Calculated properties

## cubic Tl3NbSe4 (space group I-43m)
HSE06 results
calculated band gap: 2.61 eV

## alpha-lithium gallate
HSE06 results
calculated band gap: 5.88 eV
observed: LiGaO2 (orthorhombic, Pna21): band gap 5.6 eV

## wurtzite ZnTe (space group P63mc)
HSE06 results
calculated band gap: 2.33 eV
observed: ZnTe (P63mc): band gap 2.3 eV (nanostructure, micro-photoluminescence of single nanowires at room temperature)

## orthorhombic PrRh2B2 (space group Fddd)
r²SCAN results
remark: 4f levels left out
calculated band gap: 0.00 eV